DFT results

Pd₃PtS₈ in P-3m1, trigonal by LDA → calculated band gap 0.00 eV
Ir₂Hg₅ in C2/m, monoclinic, same cell size and shape as Ir₂Ag₅ by PBEsol → density of states within about 0.2 eV of the Fermi level 0.552 states/eV per atom
WGa in Cmcm by HISS → volume 15.0 Å³/atom
Sr₂ThS₄ in Cmmm, orthorhombic by PBEsol → formation energy -2.08 eV/atom
Ga₂Al₃N₅ in R3m, rhombohedral by PET-OMAD-S (machine-learned potential) → elastic constant C44 94.23 GPa, Poisson's ratio (Hill average) 0.259, Vickers hardness (empirical estimate) 16.41 GPa, longitudinal speed of sound in a polycrystal 8.671 km/s, transverse speed of sound in a polycrystal 4.945 km/s, elastic Debye temperature 739.1 K
Li₂TiN₂ in P-3m1, trigonal, ε_[1-100] = +1.2%, uniaxial by r2SCAN → energy relative to the unstrained cell 1.387 meV/atom, uniaxial stress, positive in tension 4.206 GPa
AlVO₄ (aluminum orthovanadate) in F-43m, cubic, at a pressure of 6 GPa by MACE-MPA-0 (machine-learned potential) → volume 20.7 Å³/atom
Cd₃Sc₃As₃SeS₂ in Cm, monoclinic by r²SCAN+D3(BJ) → mean electronic relative permittivity 6.865, long-wavelength refractive index (mean over directions) 2.620
Cs₃F₂Cl in P-3m1, trigonal by PET-MAD-S 1.6 (machine-learned potential) (remark: without LO-TO splitting) → highest zone-center phonon 205 cm-1
Li₂HgBr₄ in P-42m, tetragonal by r2SCAN → volume 29.2 Å³/atom
TiWPtAl₅ in Pmm2, orthorhombic by r2SCAN → density 7.720 g/cm³, mean distance to the nearest neighbour 2.668 Å, lattice constant a 3.691 Å, lattice constant b 3.839 Å, lattice constant c 8.526 Å, mean distance from the W site to its 12 nearest neighbours 2.786 Å
InGa₄PSb₄ in I-4, tetragonal by PET-MAD-S 1.6 (machine-learned potential) → shear modulus (Hill average) 29.97 GPa, Young's modulus (Hill average) 75.02 GPa, elastic constant C11 83.65 GPa, elastic constant C12 30.28 GPa, elastic constant C13 36.67 GPa, elastic constant C33 78.89 GPa
InGa₂Sb₃ in I-4m2, tetragonal by PET-MAD-S 1.6+D3(BJ) (machine-learned potential) → formation energy -0.20 eV/atom
Na₃LiZn₂Ge₂Se₈ in P1, triclinic by PBEsol → bulk modulus 29 GPa
Mg3HgO4 in Pmm2 by optB86b-vdW (remark: doubtful: it includes the strain energy of another functional's geometry) → formation energy -2.14 eV/atom
TaIrCu2 in I4/mmm by WC → density of states within about 0.2 eV of the Fermi level 0.505 states/eV per atom, mean Fermi velocity 4.558 10⁵ m/s
rhombohedral sodium azide, initial symmetry R-3m by r2SCAN → lattice constant a 3.587 Å, lattice constant c 15.27 Å, density 1.903 g/cm³, mean distance to the nearest neighbour 1.505 Å, shortest distance from Na to another atom 2.481 Å [observed: a = 3.646, c = 15.223 Å (diffraction), density = 1.846 g/cm³ (F5_1, trigonal)]
SnGe₅C₂ in Cmm2, orthorhombic, at a pressure of 2 GPa by HSE06 → density of states within about 0.2 eV of the Fermi level 0.055 states/eV per atom
Li₂CuSbS₄ in I-4, tetragonal by RPA@r²SCAN → energy of mixing from Cu3SbS4 and Li3SbS4 in the I-42m structure 2.706 meV/atom
MgZrPbO₅ in P-1, triclinic by PBEsol → formation energy -2.26 eV/atom
Sn2Pb2S2TeSe in Pm by rVV10 → lowest optical phonon at the zone centre (negative if imaginary) 21.64 cm⁻¹
MgPt₃Ag₂ in P-3m1, trigonal by r2SCAN → lowest optical phonon at the zone centre (negative if imaginary) 62.23 cm⁻¹
MnSnF₆ in P-1, triclinic, same cell size and shape as CuSnF₆ by r2SCAN → magnetic moment 0.62 μB/atom
KGaSnS₄ in I-4, tetragonal by LDA → formation energy -0.83 eV/atom
In₃GaB₂P₆ in P3m1, trigonal by PBEsol → formation energy 0.03 eV/atom
Al₂STe₂ in Imm2, orthorhombic by r2SCAN (remark: doubtful) → electron effective mass 0.36 m_e
Pt₂AgB in P-3m1, trigonal by vdW-DF-cx → density of states within about 0.2 eV of the Fermi level 0.244 states/eV per atom, mean Fermi velocity 6.936 10⁵ m/s
In₄N₃As in P3m1, trigonal, ε_[0001] = -1.2%, uniaxial by HISS → volume 17.6 Å³/atom
SrCuIn in C2/m, monoclinic by r2SCAN → density of states within about 0.2 eV of the Fermi level 0.500 states/eV per atom, Drude plasma energy (mean over directions) 3.863 eV, resistivity times mean free path, ρλ (mean over directions) 19.80 10⁻¹⁶ Ω m²
Fr2NbOF5 in I4mm, -3% uniaxial strain along [100] by PBEsol → calculated smallest direct gap 4.548 eV
PtPd in P6₃/mmc, hexagonal by PBEsol → density of states within about 0.2 eV of the Fermi level 1.871 states/eV per atom, mean Fermi velocity 2.994 10⁵ m/s, Drude plasma energy (mean over directions) 6.367 eV, Drude plasma energy (in the basal plane) 6.982 eV, Drude plasma energy (along c) 4.914 eV, resistivity times mean free path, ρλ (mean over directions) 4.796 10⁻¹⁶ Ω m²
CdZn₄Al₂ in C2/m, monoclinic by optPBE-vdW (remark: doubtful) → density of states within about 0.2 eV of the Fermi level 0.330 states/eV per atom